[r²SCAN] YHfNO2 (I2_12_12_1, no. 24): ΔH_f = -3.17 eV atom⁻¹
[r²SCAN] Co6HfTaTiSi6 (Fmm2, no. 42), at 10 GPa: DOS within ~0.4 eV of E_F = 0.444 states/eV per atom
[vdW-DF] IrCuC4 (Cmmm, no. 65): DOS within ~0.2 eV of E_F = 0.553 states/eV per atom
[PET-MAD-S 1.6 (machine-learned potential)] fluorite-type titanium(II) hydride: atomic volume = 7.2 Å^3/atom; vs experiment: volume 7.42 Å³/atom (diffraction)
[HISS] C13H16Ru (P2_12_12_1, no. 19), at 2 GPa: average electron effective mass = 3.06 m0
[HSE] Hf4Zr2FeAs2 (Amm2), -1% uniaxial strain along [010]: computed E_g = 0.00 eV
[HSE] Pb2NbIrO6 (Fm-3m), on the lattice of Ba2NbIrO6: computed lowest direct band-gap energy E_dir = 2.121 eV
[GGA-PBEsol] GdSbO4 (P2/c): ΔH_f = -2.40 eV atom⁻¹